Computed values

| Formula | Space group | System | expt. | Theory | Remark | Result |
|---|---|---|---|---|---|---|
| VW3S5Se3 | P3m1 | - | - | r2SCAN meta-GGA | - | near-Fermi-level density of states (DOS, window half-width ≈ 0.4 eV) 0.110 states/eV per atom; spin polarization around the Fermi energy -38.90 %; largest local magnetic moment (spin contribution) 0.963 Bohr magnetons |
| Ga5BAs6 | P1 | substitutional Sb impurity at the As site (Sb_As) (site 5 of 6), 1 in every 24 substituted | - | DFT (PBEsol) | - | ΔE_sub 0.0 eV |
| Sm-type Li(0001) | - | t_film = 7.4 Å | Li (Im-3m): work function 2.93 eV | HSE06 hybrid DFT | doubtful | work function φ 3.3 eV |
| Mg8SiSn3 | Pm-3m | - | - | r2SCAN meta-GGA | - | formation energy per atom -0.2 eV/atom |
| In3Au2Sb | P-4m2 | - | - | r2SCAN meta-GGA | - | formation energy per atom -0.2 eV/atom |
| CsMgTlCl6 | P312 | (11-20) surface, 9.9 Å film | - | r2SCAN meta-GGA | - | ionization energy 7.3 eV |
| Ca2MgO3 | P-3m1 | Ga substituting for Mg, 1 in 4 | - | HSE06 hybrid DFT | - | calculated maximum bandgap in the neighbourhood of the Fermi energy 3.068 eV; calculated gap between the highest occupied and lowest unoccupied levels 0.637 eV; total spin magnetic moment of the cell 1 Bohr magnetons; largest local magnetic moment (spin contribution) 0.404 Bohr magnetons |
| Ag3Cu3Al | R3m | Pd substituting for Ag (site 3 of 3), 1 in 12 | - | PET-OMat-S (machine-learned potential) | - | ΔE_sub -0.5 eV |
| RbK5Br6 | Cm | - | - | r2SCAN meta-GGA | - | B0 15 GPa |
| SnNi14Mn | P4/mmm | neutral Ni vacancy defect (v_Ni) (site 5 of 5), 32-atom supercell | - | HSE06 hybrid DFT | doubtful: the cells may be in different spin or electronic states, so their differences needn't come from the stated change | total spin magnetic moment of the cell 27.27 Bohr magnetons; largest local magnetic moment (spin contribution) 3.984 Bohr magnetons |
| Sc2TaRh9 | P4/mmm | - | - | r2SCAN meta-GGA | - | unit-cell edge length a 3.885 Å; lattice parameter c 11.67 Å |
| MoNbS4 | Pmmn | two-dimensional (2D) nanosheet, 2 layers thick | - | DFT-LDA | - | near-Fermi-level density of states (DOS, window half-width ≈ 0.2 eV) 0.509 states/eV per atom |
| GaFeMn2(110) | Fm-3m | t_film = 6.1 Å | - | DFT-LDA | - | calculated electronic band gap 0.0 eV |
| Pt2SSe2Te | Cm | substitutional I impurity at the S site (I_S) (site 1 of 2), 1 in every 6 substituted | - | r2SCAN meta-GGA | - | near-Fermi-level density of states (DOS, window half-width ≈ 0.4 eV) 0.261 states/eV per atom |
| CaGe3 | - | film, in (101) orientation,, with a thickness of about 13 Å | - | r2SCAN meta-GGA | - | work function φ 4.2 eV |
| MgY4AuZn2 | R-3m | neutral Y-on-Mg antisite, 32-atom cell | - | r2SCAN meta-GGA | - | mean outward displacement of first-shell atoms from the defect site 0.026 Å; largest host-atom relaxation distance 0.251 Å |